First-principles data

| formula | space group | system | lab value | theory | remark | volume [Å^3/atom] |
|---|---|---|---|---|---|---|
| ordered Ge0.4Si0.6 | R3m | - | - | r2SCAN | - | 21.1 |
| ZnHg3Se4 | P-43m | - | - | PET-MAD-S 1.6+D3(BJ) (machine-learned potential) | - | 27.3 |
| BaS3 | P-421m | - | BaS3 (P21212): volume = 24.16 Å³/atom (diffraction) | vdW-DF-C09 | - | 23.9 |
| indium orthovanadate-V | - | - | InVO4 (Cmcm): volume = 13.53 Å³/atom (diffraction) | PET-OMat-S+D3(BJ) (machine-learned potential) | - | 11.3 |
| TaAgCu4 | F-43m | - | - | SevenNet-l3i5 (machine-learned potential) | - | 13.6 |
| 2H-tungsten disulphide | - | ε_[1-100] = -1.5%, uniaxial | unstrained WS2 (P63/mmc): volume = 17.68 Å³/atom (diffraction) | GFN1-xTB (tight binding) | doubtful: it relaxed to a cell whose proportions differ from the given one's by over 8% | 16.9 |
| KRhTe2 | C2/m | - | - | HSE06 | - | 28.0 |
| NbSn2 | I4/mmm | - | NbSn2 (Fddd): volume = 22.19 Å³/atom (diffraction) | PET-OMAD-S (machine-learned potential) | - | 20.3 |